First-principles data

At the rigid-ion Morse (force field) level, Si2GeO6 (C222) (-3% biaxial strain in the (100) plane) shows a cell volume per atom of 14.5 Å³ per atom.
At the r²SCAN+D3(BJ) level, Be3HgS2Se2 (Pmm2) (remark: doubtful) shows a harmonic average of the effective mass of holes over crystal directions of 0.681 mₑ.
According to PBE+D3(BJ), MoReS2Se2 (P3m1) has a cell volume per atom of 18.1 Å³ per atom.
At the DFT (PBE) level, NiCoIrNb (Pmmm) shows a DOS near EF (about ±0.2 eV) of 0.647 states/eV per atom, an average band velocity magnitude at EF of 2.857 10⁵ m/s, a DOS spin polarization near EF of -45.85 % and a max. atomic spin moment ms of 0.533 Bohr magnetons.
Measurements on unstrained CaB2SnO6 (R-3) find a volume of 10.96 Å³/atom (diffraction). At the DFT (PBE) level, CaB2SnO6 (R-3) (-0.5% biaxial strain in the (10-10) plane) shows a cell volume per atom of 11.3 Å³ per atom.
According to DFT (PBEsol), NaAsF6 (Fm-3m) has a density ρ of 2.646 g/cm3, a nearest-neighbor distance averaged over all atoms of 1.816 Å, an a of 8.103 Å and a mean distance d_avg of the 6 nearest atoms from the As site of 1.747 Å.
According to MACE-MPA-0 (machine-learned potential), MnPtNi6 (P4/mmm) (-1% uniaxial strain along [110]) has a cell volume per atom of 11.8 Å³ per atom.
At the PET-OMat-S (machine-learned potential) level, Bi2CuAgLi4 (R3m) shows a cell volume per atom of 18.7 Å³ per atom.
At the SevenNet-0 (machine-learned potential) level, a 2D sheet of VAsBr (+1% biaxial strain in its plane) shows an E(ε) − E(0) of 2.061 meV/atom and an average in-plane stress (tensile positive) of 1.081 N/m.
According to DFT (PBE), Nb5HfN6 (Cmmm) has a ΔHf of -1.13 eV atom⁻¹.
At the HSE03 level, a sheet of SnGePCl (+2.25% biaxial strain in its plane) shows a CBM depth below vacuum of 4.26 eV.
According to DFT (PBEsol), MnMg4N4 (P-43m) has a DOS near EF (about ±0.2 eV) of 0.241 states/eV per atom and a DOS spin polarization near EF of 100 %.
At the WC level, InGaAl2N4 (P-42m) shows a cell volume per atom of 12.0 Å³ per atom.
Experiment gives unstrained Si (4-layer polytype, P63/mmc) a highest zone-centre phonon of 516 cm⁻¹ (powder, Raman at room temperature). At the DFT (LDA) level, lonsdaleite Si (+3.6% biaxial strain in the (0001) plane) (remark: without LO-TO splitting) shows an ω_max(Γ) of 491 cm⁻¹.
According to DFT (r2SCAN), Zn3Mg3SSe5 (Cm) (+2.25% biaxial strain in the (001) plane) has a cell volume per atom of 24.5 Å³ per atom.
According to DFT (r2SCAN), HfC (Fm-3m) (on the lattice of TiC) has a DOS near EF (about ±0.2 eV) of 0.112 states/eV per atom.
According to SCAN, Nb4VN5 (R-3m) has a DOS near EF (about ±0.2 eV) of 0.522 states/eV per atom.
At the DFT (r2SCAN) level, Al5GaP6 (Cm) shows a theoretical bandgap energy of 1.91 eV.
According to DFT (PBEsol), defect chalcopyrite Ga2HgS4 (+1% biaxial strain in the (001) plane) has a static dielectric constant κ of 11.7.
At the DFT (PBE) level, Pd3Li (Pm-3m) (on the lattice of Pd3Sn) shows a nearest-neighbor distance averaged over all atoms of 2.856 Å and a mean distance d_avg of the 12 nearest atoms from the Li site of 2.856 Å.
According to DFT (r2SCAN), GaSc2BN4 (Pm) (on the lattice of GaAl2BN4) has a theoretical bandgap energy of 2.71 eV.
At the DFT (LDA) level, VLaNaO4 (I4mm) (+5.4% shear strain between [001] and [100]) shows a theoretical bandgap energy of 0.00 eV.
At the rev-vdW-DF2 level, ordered W0.5Mo0.5Te2 (P-3m1) (+0.75% biaxial strain in the (0001) plane) shows a perpendicular strain ε⊥ along the (0001) normal of -0.375 %.
According to hybrid DFT (HSE06), BeHg2SeTe2 (I-4m2) has a theoretical smallest direct gap of 0.622 eV.
According to DFT (r2SCAN), SiPN3 (Amm2) has a theoretical smallest direct gap of 2.110 eV.
When WSe2 (P63/mmc) is measured, the smallest direct gap is 1.78 eV (2H, single crystal, 117 K, A exciton series limit, n = 2 to 5, thickness above 200 nm, exciton absorption series). At the DFT (LDA) level, 2H-WSe2 shows a theoretical smallest direct gap of 1.506 eV.
According to PW91, B4 ZnO has an energy relative to the P42/mnm phase of -24.01 meV/atom.
As measured, unstrained FeCO3 (R-3c) has a volume of 9.76 Å³/atom (diffraction). At the SevenNet-l3i5 (machine-learned potential) level, siderite (FeCO3) (R-3c) (-1.6% biaxial strain in the (0001) plane) shows a cell volume per atom of 10.0 Å³ per atom.
At the revPBE level, Li3SbTe4 (Pm-3m) (remark: doubtful: it includes the strain energy of another functional's geometry) shows a ΔHf of -0.26 eV atom⁻¹.
According to MACE-MPA-0+D3(BJ) (machine-learned potential), TiBa2SiO6 (Fm-3m) has a ΔHf of -3.08 eV atom⁻¹.
As measured, CaGa2Se4 (Fddd) has a volume of 25.00 Å³/atom (diffraction). According to PW91, CaGa2Se4 (I-4) has a cell volume per atom of 27.2 Å³ per atom.
According to DFT (PBE), AgNb (R-3m) has a theoretical bandgap energy of 0.00 eV.